According to r2SCAN meta-GGA, FeRh8 (I4/mmm) has a largest atomic moment of 3.26 μB, a magnetisation of 0.18 T, a size of the spin polarisation at Fermi level of 18 % and a lead of parallel spins over the best other order of 58 meV per magnetic atom.
According to r2SCAN meta-GGA, Lu2NpSc2Pt5 (Cmcm) has a formation energy of -1.25 eV/atom.
At the r2SCAN meta-GGA level, Na2S (Pnma) shows a magnetic moment of 0.00 μB/atom.
At the DFT (PBE) level, HfBeSi (P63/mmc) shows a magnetic moment of 0.00 μB/atom.
According to r2SCAN+U, GaAl2CrO6 (R3) has a lead of parallel spins over the best other order of -70.5 meV per magnetic atom.
According to HSE06 hybrid DFT, La4I9Br3 (Pm) has a calculated band gap of 2.73 eV.
At the r2SCAN meta-GGA level, Mn2InSbTe (I4mm) shows a volume of 28.9 Å³/atom.
At the HSE06 hybrid DFT level, CuCoF6 (P312) shows a calculated band gap of 3.19 eV.
According to PBE0, KCaF3 (R3c) has a formation energy of -3.58 eV/atom.
At the DFT (PBEsol) level, BaMg2Sb2 (I4/mmm) (compare: structure) shows a volume in PBEsol of 29.78 Å³ per atom and a formation energy in PBEsol of -0.760 eV per atom. In experiments on BaMg2Sb2 (P-3m1), the volume is 31.92 Å³/atom (diffraction).
At the DFT (PBE) level, BaCaY2O5 (Cmcm) shows a density of 5.10 g/cm³, an energy above competing phases of 27 meV/atom and a cohesive energy of 6.27 eV/atom.
According to DFT (PBE), aluminium tantalate (AlTaO4) (I41md) has a volume of 10.6 Å³/atom. Experimentally, AlTaO4 (C2/m) has a volume of 11.73 Å³/atom (diffraction).
According to r2SCAN+U, magnesium ferrite (MgFe2O4) (Imma) has a density of 4.52 g/cm³ and an energy above competing phases of -20 meV/atom. In experiments on MgFe2O4 (spinel, Fd-3m), the density is 4.52 g/cm³ (given as specific gravity).
At the r2SCAN+rVV10 level, PoI2 (C2/m) shows a calculated band gap of 0.13 eV.
According to r2SCAN meta-GGA, BaSrCe2O6 (R3) has a formation energy of -3.38 eV/atom.
At the r2SCAN meta-GGA level, LuCuSb2 (P4/nmm) shows a magnetic moment of 0.00 μB/atom.
According to r2SCAN meta-GGA, Fe4NiAl8 (I4/mmm) has a density of 5.17 g/cm³, an energy above competing phases of 16 meV/atom, a cohesive energy of 4.31 eV/atom and a states at Fermi level of 0.14 per eV per atom.
At the r2SCAN+rVV10 level, CsNa2Au3Bi2 (P-3m1) shows a shear modulus of 13 GPa and a Young's modulus of 34 GPa.
According to r2SCAN meta-GGA, TiTaTc (I4mm) has a density of 11.29 g/cm³, an energy above competing phases of 11 meV/atom, a cohesive energy of 6.72 eV/atom and a states at Fermi level of 0.76 per eV per atom.
According to DFT (PBE), Lu3O4I (Cmcm) has a volume of 17.1 Å³/atom.
According to r2SCAN+U, CuMnVO5 (C2/c) has a formation energy of -1.82 eV/atom.
According to r2SCAN meta-GGA, MnSbF8 (P21) (remark: the magnetic order is undecided) has a magnetic moment of 0.40 μB/atom.
According to r2SCAN meta-GGA, NbPtB (Cmcm) has a volume of 12.7 Å³/atom.
According to HSE06+D3, NaBiS2 (R-3m) has a calculated band gap of 2.14 eV. In experiments on NaBiS2 (alloy, Fm-3m), the band gap is 1.4 eV (nanostructure, optical absorption).